At the PBEsol level, a sheet of GeSe (+3% biaxial strain in its plane) shows an electron affinity (EA) of 3.64 eV.
At the PBEsol level, rock-salt LiCl ((110) plane strained biaxially by +0.8%) shows an atomic volume of 16.4 Å3/atom. Measurements on unstrained LiCl (Fm-3m) find a volume of 17.00 Å³/atom (diffraction).
According to PBE, trigonal Si3C [No. 156] has a N(E) within ~0.4 eV of E_F of 0.214 states/eV per atom.
According to MACE-MPA-0 (machine-learned potential), a 2D sheet of ZrS2 (remark: without LO-TO splitting) has a highest optical phonon frequency at Γ of 312 cm⁻¹.
At the MACE-MPA-0 (machine-learned potential) level, tetragonal CuCo3PtNi3 [No. 115] shows a softest optical mode frequency at q = 0 (negative if unstable) of 117.6 cm⁻¹.
At the PET-OMat-S (machine-learned potential) level, orthorhombic ZrIrSi2 [No. 31] shows an isotropic shear modulus μ (Hill approximation) of 55.23 GPa, an isotropic Young's modulus in the Voigt–Reuss–Hill (VRH) scheme of 149.6 GPa, a VRH Poisson's ratio of 0.355, a polycrystalline P-wave velocity of 5.195 km s⁻¹, a S-wave velocity of the polycrystalline material of 2.466 km s⁻¹ and a Debye temperature from elastic constants of 331.1 K.
According to r²SCAN, monoclinic Ta3VO10 [No. 6] ((001) plane strained biaxially by +0.8%) has an atomic volume of 13.5 Å3/atom.
At the PET-MAD-S 1.6 (machine-learned potential) level, orthorhombic MgHgTe2 [No. 74] shows an atomic volume of 27.7 Å3/atom.
At the GW (G0W0 from PBE) level, trigonal SnSi4C5 [No. 156] shows a computed bandgap energy of 1.69 eV.
According to r2SCAN+D3(BJ), trigonal Sc8Se3Te [No. 156] has a N(E) within ~0.4 eV of E_F of 0.905 states/eV per atom.
At the PBEsol level, tetragonal SrCaVO4 [No. 107] shows a N(E) within ~0.2 eV of E_F of 0.313 states/eV per atom, a spin polarization ratio near the Fermi energy of 81.77 % and a largest on-site spin moment of 0.585 μB.
At the WC level, monoclinic HfZr3S8 [No. 12] (remark: doubtful: it includes the strain energy of another functional's geometry) shows a formation energy of -1.45 eV/atom.
At the optB88-vdW level, monoclinic InTaAs2Cl2 [No. 6] ((001) plane strained biaxially by +1.6%) shows an E_strain of 1.519 meV per atom and a mean in-plane stress (negative in compression) of 0.409 GPa.
At the PBEsol level, orthorhombic Co4HfZrSi4 [No. 65] (+3% biaxial (001) strain at constant perpendicular cell length) shows a N(E) within ~0.2 eV of E_F of 0.572 states/eV per atom, an E_strain of 33.27 meV per atom and a mean in-plane stress (negative in compression) of 12.75 GPa.
According to PBE, HfGe2SiO8 [P2] has a bulk modulus B of 218 GPa.
According to PBE, cubic AuAgGa2 [No. 225] has a formation energy of -0.03 eV/atom.